DFT results

formula & space group & case & functional & atomic volume [Å3/atom] & experiment \\
\hline
Pt$_{3}$Sc$_{2}$Si$_{2}$ & Pbam, orthorhombic & +1.5% (010) biaxial strain & PBE & 17 & unstrained Pt3Sc2Si2 (Pbam): volume 15.87 Å³/atom (298 K, diffraction) \\
Mo$_{3}$SnS$_{8}$ & P$\bar{6}$m2, hexagonal & - & PBE+D3(BJ) & 18 & - \\
BaCsSb$_{4}$ & Pm, monoclinic & -1% (100) biaxial strain & PBE & 41 & - \\
MoNbHf$_{2}$N$_{4}$ & P3m1, trigonal & +1.6% (0001) biaxial strain & LDA & 11 & - \\
Bi$_{2}$Se & P$\bar{3}$m1, trigonal & - & rVV10 & 32 & - \\
Fe2Co2PtAu3 & P4mm & - & MACE-MPA-0 (machine-learned potential) & 15 & - \\
scheelite NbLaO$_{4}$ & - & +1.5% (001) biaxial strain & PBEsol & 14 & unstrained NbLaO4 (C2/c): volume 13.95 Å³/atom (diffraction) \\
Ga-I & - & -1.5% (001) biaxial strain & PBEsol & 19 & unstrained Ga (Cmce): volume 19.59 Å³/atom (diffraction) \\